YTaO4 (P21) by SevenNet-0 (machine-learned potential) => shear modulus (VRH average) 73.31 GPa, aggregate Young's modulus Y (VRH) 190.5 GPa, largest normal-mode wavenumber at the simulation cell's Brillouin-zone center 763.8 cm-1; vs experiment: YTaO4 (P2/c): Young's modulus 182 GPa (film, nanoindentation)
AgIn (No. 12), (100) face, 14.4-Å-thick slab by GGA-PBE => calculated energy band gap 0.0 eV
delafossite silver indium oxide (No. 166) by GGA-PBEsol => length of lattice vector a 3.279 Å, lattice constant c 18.82 Å; vs experiment: a = 3.277, c = 18.878 Å (diffraction)
wurtzite AlP (P63mc), (11-20) surface, 3.9 Å film by WC => calculated lowest direct bandgap 2.382 eV; vs experiment: bulk AlP (F-43m): smallest direct gap 3.62 eV (experimental value from Madelung's handbook)